Task: estimate the r2SCAN+rVV10 result for CsK3O2 [Pn-3m].
Answer: volume 23.5 Å³/atom

Q: What does r2SCAN+rVV10 give for K3USn2Se6 [C2/m]?
A: The volume is 29.7 Å³/atom.

Q: What does r2SCAN meta-GGA give for YZrCo4 [F-43m]?
A: The volume is 14.6 Å³/atom.

As measured, KPbO2 (P-1) has a volume of 17.58 Å³/atom (diffraction).
Task: estimate the r2SCAN meta-GGA result for KPbO2 [P-1].
Answer: volume 17.7 Å³/atom

Q: What does r2SCAN+rVV10 give for FrIBr6 [C2/m]?
A: The volume is 39.4 Å³/atom.

Q: What does r2SCAN meta-GGA give for YMnRhGe2 [I-4m2]?
A: The volume is 17.5 Å³/atom.

Task: estimate the r2SCAN meta-GGA result for Ca11Si9As16 [P1].
Answer: volume 23.6 Å³/atom

Task: estimate the r2SCAN+rVV10 result for MgSiS3 [P21/m].
Answer: volume 21.5 Å³/atom